| formula | symmetry | system | theory | remark | result | experiment |
|---|---|---|---|---|---|---|
| (11-20) In2CS surface | #156 | 7.6 Å thick | rVV10 | - | CBM depth below vacuum 4.66 eV | - |
| rock-salt MnO | Fm-3m | (110) surface, 6.3 Å film | DFT (PBE) | not the ground state | γ_surf 1.11 J/m² | - |
| MgSnGe2O4 | - | sheet | r2SCAN meta-GGA | - | enthalpy of formation -1.48 eV per atom | - |
| K2Se3 | Cmc21 | (110) surface, 17.9 Å film | HSE06@PBE | - | VBM depth below vacuum 4.81 eV | - |
| NbW2MoSe8 | P-6m2 | - | GFN1-xTB (tight binding) | - | density of electronic states g(E) within roughly 0.4 eV on either side of the Fermi level 0.276 states/eV per atom | - |
| Sr2ZrTiO6 | #87 | - | B3LYP | - | theoretical band gap Eg 4.52 eV | - |
| HfTiSi4 | #38 | neutral vacant silicon site (Va_Si) (site 2 of 4), 30-atom simulation cell, with respect to the elemental phases | DFT (PBE) | doubtful: it includes the strain energy of another functional's geometry | formation enthalpy 0.57 eV | - |
| zinc-blende GaAs | - | - | DFT (PBE) | - | polycrystalline longitudinal elastic wave velocity vl 4.730 km s⁻¹; transverse wave speed cT in a polycrystalline solid 2.813 km s⁻¹; Debye temperature from elastic wave velocities 322.6 K | longitudinal speed of sound 5.24 km/s, transverse speed of sound 3.35 km/s (300 K), Debye temperature 360 K (effective value at 300 K) |
| ilmenite-type LiTaO3 | #148 | neutral native oxygen interstitial (O_i), 40 atoms per supercell | DFT (PBE) | - | largest atomic shift in the host crystal 0.826 Å | - |
| FeNiB2 | P21/m | (010) surface, 6.0 Å film | DFT (PBEsol) | doubtful | workfunction 5.34 eV | - |
| TiZnTe4 | #10 | neutral vacant titanium site (Va_Ti), 24-atom simulation cell, with respect to the elemental phases | PET-OMAD-S (machine-learned potential) | - | formation enthalpy 2.67 eV | - |
| Cd2AsPSe6 | #146 | - | optB88-vdW | - | electron effective mass m* 0.17 m₀ | - |
| half-Heusler ScAuSn | F-43m | (110) surface, 11.5 Å film | HSE06 hybrid DFT | - | workfunction 4.10 eV | - |
| Heusler Ni2MnSn | - | - | RPBE | - | net magnetic moment μ 1.05 μ_B/atom | saturation moment per atom 1.012 μB (saturation magnetisation) |
| Ta2NbGe6 | #21 | - | rSCAN | doubtful: it includes the strain energy of another functional's geometry | mixing enthalpy with respect to P6222 TaGe2 and P6222 NbGe2 -1.184 meV atom⁻¹ | - |
| GaAl3P3As | #25 | neutral antisite arsenic on the phosphorus sublattice (As_P) (site 1 of 3), 32 atoms per supercell | TASK | doubtful | theoretical widest DOS gap near the Fermi level EF 2.341 eV | - |
| GeSb2Se4 | #160 | 2D sheet, 1 layer thick | HSEsol | doubtful | VBM depth below vacuum 5.07 eV | - |
| HfZrTiN3 | #44 | - | DFT (PBE) | - | enthalpy of formation -1.67 eV per atom | - |
| AgCuS2 | #14 | - | DFT (PBE) | - | shortest nearest-neighbor distance 2.273 Å | - |
| Ba3Sr2Ta2Nb2O15 | #156 | - | DFT (PBEsol) | - | length of lattice vector a 5.719 Å; lattice parameter c 11.63 Å | - |
| Ge2SSe | #26 | 2D sheet, 2 ML | HSE06 hybrid DFT | doubtful | CBM depth below vacuum 3.19 eV | - |
| MgZnO2 | Cm | neutral Mg vacancy (site 2 of 3), 36-atom cell | vdW-DF-C09 | - | net spin magnetization integrated over the cell 2 μB; maximum spin magnetic moment on a single atom 0.339 μB | - |
| HfSi2 | #70 | - | PET-MAD-S 1.6 (machine-learned potential) | - | mean atomic volume 16.0 Å3/atom | HfSi2 (Cmcm): volume 16.23 Å³/atom (diffraction) |
| (11-20) CuPt-ordered InGaSb2 surface | - | 4.5 Å thick | DFT (PBE) | - | mean nearest-neighbor separation 2.701 Å; film thickness t from the outermost nuclear positions 3.080 Å; shortest nearest-neighbor distance 2.648 Å | - |